Simulation summary

2H-molybdenum disulfide by HSE06 → theoretical direct band gap 2.08 eV
KBi2CuS4 in Cmc21, no. 36 by r2SCAN → V/N 24.9 Å3/atom; vs observed: volume 24.71 Å³/atom (diffraction)
Ta2BC in Pmmn, no. 59 by r2SCAN → magnetization M 0.00 μ_B/atom
PaZn3 in P63/mmc, (20-21) surface by r2SCAN → vacuum work function 3.75 eV
Ca2Ir2Si in C2/c, compare: elements by PBEsol → volume calculated with the PBEsol functional 19.83 Å3/atom, PBEsol formation energy -0.708 eV atom⁻¹; vs observed: volume 20.21 Å³/atom (diffraction)
LiMn4N4 in I4/m, no. 87 by r2SCAN+DMFT at 600 K → fractional character of one magnetic ion type at the poorer band-gap edge from DMFT 0.00 %
Sr3Ga2O6 in R-3, (10-11) surface by r2SCAN (remark: perhaps lowered by a distortion) → surface energy γ 1.00 J/m^2
V3AsTe3 in P63/m, no. 176 by r2SCAN+rVV10 → density 6.14 g/cc, decomposition energy (negative if stable) 51 meV atom⁻¹, atomisation energy per atom 4.18 eV atom⁻¹, N(EF) 0.35 per eV per atom
BaFeO3 in P4/mbm, no. 127 by r2SCAN → largest site-resolved magnetic moment 3.16 μ_B, saturation magnetic polarisation Js 0.75 T, magnitude of the spin polarization at the Fermi level 100 %, energetic preference for ferromagnetism over the lowest-lying alternative ordering 14 meV per magnetic atom; vs observed: BaFeO3 (cubic perovskite, Pm-3m): saturation moment per atom 0.7 μB (powder, in a saturating field, magnetisation)
SmRh2Ge2(103) surface in I4/mmm, no. 139 by r2SCAN → vacuum work function 4.25 eV
Ga2GeO5 in Pnnm, no. 58 by r2SCANh → theoretical direct band gap 4.30 eV, density 4.98 g/cc, decomposition energy (negative if stable) 12 meV atom⁻¹; vs observed: density 4.98 g/cm³
marcasite-type iron diphosphide in Pnnm, no. 58 by HSE06 → theoretical VBM–CBM gap 1.57 eV; vs observed: band gap 0.37 eV